DFT results

compound  space group  system  method  remark  result  observed
trigonal Pt$_{2}$Al$_{3}$  P-3m1, no. 164  -  PBEsol  -  lattice constant a 4.205 Å; lattice constant c 5.183 Å; density 9.859 g/cm³; mean distance to the nearest neighbour 2.513 Å; shortest distance from Al to its first shell of neighbours 2.498 Å; longest distance from Al to its first shell of neighbours 3.042 Å  a = 4.209 Å (hexagonal); Pt2Al3 (phase not stated): density = 9.862 g/cm³ (phase stable below 1794 K, X-ray)
face-centered tetragonal indium  -  at 1 GPa  PBEsol  doubtful: the cell's symmetry or starting geometry may have kept it from a lower structure  lattice constant a 3.343 Å; lattice constant c 4.483 Å; mean distance to the nearest neighbour 3.258 Å; shortest distance from In to its first shell of neighbours 3.258 Å; longest distance from In to its first shell of neighbours 3.343 Å  In (face-centred tetragonal, I4/mmm) at ambient pressure: a = 4.594 Å (face-centred tetragonal cell)
delafossite copper gallium oxide  -  -  PBEsol  -  lattice constant a 2.974 Å; lattice constant c 17.14 Å; density 6.271 g/cm³; mean distance to the nearest neighbour 1.882 Å  a = 2.977, c = 17.171 Å (delafossite), density = 6.034 g/cm³ (X-ray)
tetragonal TiMoN  I-4m2, no. 119  -  r2SCAN  -  lattice constant a 4.239 Å; lattice constant c 7.934 Å; density 7.352 g/cm³; mean distance to the nearest neighbour 2.087 Å  -
hcp zinc  P6$_{3}$/mmc, no. 194  (11-20) biaxial strain, ε = +1.5%  PBEsol  -  lattice constant a 2.618 Å; density 7.437 g/cm³; mean distance to the nearest neighbour 2.578 Å; shortest distance from Zn to its first shell of neighbours 2.578 Å; strain normal to the (11-20) plane -0.568 %  unstrained Zn (P63/mmc): a = 2.665, c = 4.947 Å (293 K), density = 7.133 g/cm³ (at STP)
NiAs-type PtSn  P63/mmc  -  PBEsol  -  lattice constant a 4.125 Å; lattice constant c 5.441 Å; density 13.00 g/cm³; mean distance to the nearest neighbour 2.731 Å; shortest distance from Pt to its first shell of neighbours 2.720 Å; longest distance from Pt to its first shell of neighbours 2.743 Å  a = 4.111, c = 5.439 Å (NiAs type (B8), X-ray diffraction), density = 13.18 g/cm³ (niggliite, nickeline group)
rhombohedral HfNbC$_{2}$  R-3m, no. 166  -  PBEsol  -  lattice constant a 3.195 Å; lattice constant c 15.70 Å; density 10.60 g/cm³; mean distance to the nearest neighbour 2.250 Å  -
hexagonal KAs$_{4}$O$_{6}$Cl  P6/mmm, no. 191  -  r2SCAN  -  lattice constant a 5.257 Å; lattice constant c 8.925 Å; density 3.655 g/cm³; mean distance to the nearest neighbour 2.060 Å  a = 5.252, c = 8.88 Å (diffraction)
body-centered cubic niobium  -  at 1.5 GPa  PBEsol  -  lattice constant a 3.263 Å; density 8.877 g/cm³; mean distance to the nearest neighbour 2.826 Å; shortest distance from Nb to its first shell of neighbours 2.826 Å; longest distance from Nb to its first shell of neighbours 2.826 Å; change in volume -0.787 %  Nb (Im-3m) at ambient pressure: a = 3.3 Å (293 K, X-ray diffraction), density = 8.55 g/cm³ (298 K)
rhombohedral ZrTaC$_{2}$  R-3m, no. 166  -  PBEsol  -  lattice constant a 3.210 Å; lattice constant c 15.82 Å; density 10.45 g/cm³; mean distance to the nearest neighbour 2.254 Å  -
zinc-blende aluminum arsenide  -  at 6 GPa  PBEsol  -  lattice constant a 5.546 Å; density 3.967 g/cm³; mean distance to the nearest neighbour 2.402 Å; shortest distance from Al to its first shell of neighbours 2.402 Å; longest distance from Al to its first shell of neighbours 2.402 Å; change in volume -6.881 %  AlAs (zincblende, F-43m) at ambient pressure: a = 5.66 Å (291 K), density = 3.76 g/cm³
InAlN2  R3m  +0.8% biaxial strain in the (0001) plane  PBEsol  -  lattice constant a 3.327 Å; lattice constant c 16.33 Å; density 5.404 g/cm³; mean distance to the nearest neighbour 1.957 Å; shortest distance from N to its first shell of neighbours 1.863 Å; longest distance from N to its first shell of neighbours 2.177 Å  -
cubic YPd$_{2}$Sn  Fm-3m, no. 225  -  PBEsol  -  lattice constant a 6.694 Å; density 9.312 g/cm³; mean distance to the nearest neighbour 2.898 Å  a = 6.716 Å (polycrystal, powder X-ray diffraction)
orthorhombic zinc selenide  Cmc2$_{1}$, no. 36  -  PBEsol  -  lattice constant a 3.981 Å; lattice constant b 6.891 Å; lattice constant c 6.539 Å; density 5.345 g/cm³; mean distance to the nearest neighbour 2.441 Å; mean distance from Zn to its 4 nearest neighbours 2.442 Å  ZnSe (F-43m): density = 5.27 g/cm³ (300 K)
cubic LiIrGa$_{2}$  Fm-3m, no. 225  at 9 GPa  PBEsol  -  lattice constant a 5.904 Å; density 10.93 g/cm³; mean distance to the nearest neighbour 2.557 Å; shortest distance from Ga to its first shell of neighbours 2.557 Å; longest distance from Ga to its first shell of neighbours 2.557 Å; change in volume -5.462 %  LiIrGa2 (Fm-3m) at ambient pressure: a = 6.004 Å (diffraction)
MoVC2  P-3m1  -  PBEsol  -  lattice constant a 2.866 Å; lattice constant c 5.450 Å; density 7.322 g/cm³; mean distance to the nearest neighbour 2.124 Å  -
TiSi2C3  P3m1  +0.75% biaxial strain in the (0001) plane  PBEsol  -  lattice constant a 3.167 Å; lattice constant c 7.836 Å; density 3.417 g/cm³; mean distance to the nearest neighbour 1.918 Å; shortest distance from Ti to its first shell of neighbours 1.989 Å; longest distance from Ti to its first shell of neighbours 2.068 Å  -
rock-salt strontium sulfide  Fm-3m, no. 225  -1.2% strain applied along the [111] axis  PBEsol  -  lattice constant a 5.967 Å; density 3.743 g/cm³; mean distance to the nearest neighbour 2.983 Å; shortest distance from Sr to its first shell of neighbours 2.983 Å; longest distance from Sr to its first shell of neighbours 2.983 Å; mean transverse strain 0.354 %  unstrained SrS (Fm-3m): a = 6.02 Å (diffraction); unstrained SrS (NaCl type, Fm-3m): density = 3.7 g/cm³
Si2N2O  Cmc21  +2% uniaxial strain along [010]  PBEsol  -  lattice constant a 8.885 Å; lattice constant b 5.631 Å; lattice constant c 4.859 Å; density 2.737 g/cm³; mean distance to the nearest neighbour 1.671 Å; shortest distance from Si to its first shell of neighbours 1.633 Å  Si2N2O (Cmc21): a = 8.843, b = 5.473, c = 4.835 Å (on the paper's own axes); unstrained Si2N2O (orthorhombic, Cmc21): density = 2.81 g/cm³ (theoretical (full) density)
NaTl-type NaIn  -  -  PBEsol  -  lattice constant a 7.312 Å; density 4.683 g/cm³; mean distance to the nearest neighbour 3.166 Å; shortest distance from In to its first shell of neighbours 3.166 Å; longest distance from In to its first shell of neighbours 3.166 Å  a = 7.312 Å (NaTl type (B32)), density = 4.7 g/cm³ (B32)
α′-Ag$_{3}$In  Pm-3m, no. 221  -  PBEsol  -  lattice constant a 4.138 Å; density 10.27 g/cm³; mean distance to the nearest neighbour 2.926 Å  a = 4.144 Å (diffraction)
hR3-calcium disilicide  -  -  PBEsol  -  lattice constant a 3.811 Å; lattice constant c 15.68 Å; density 2.430 g/cm³; mean distance to the nearest neighbour 2.624 Å  a = 3.825, c = 15.882 Å (3-layer polytype, powder X-ray diffraction); CaSi2 (C12, R-3m): density = 2.5 g/cm³
D022 vanadium trialuminide  -  -1.6% strain applied along the [110] axis  PBEsol  -  lattice constant a 3.710 Å; lattice constant c 8.268 Å; density 3.849 g/cm³; mean distance to the nearest neighbour 2.601 Å; shortest distance from V to its first shell of neighbours 2.601 Å; longest distance from V to its first shell of neighbours 2.777 Å  unstrained VAl3 (D022, I4/mmm): a = 3.78, c = 8.321 Å
tetragonal TiTa$_{2}$NbC$_{4}$  I-4m2, no. 119  -  r2SCAN  -  lattice constant a 4.436 Å; lattice constant c 8.876 Å; density 10.47 g/cm³; mean distance to the nearest neighbour 2.205 Å  -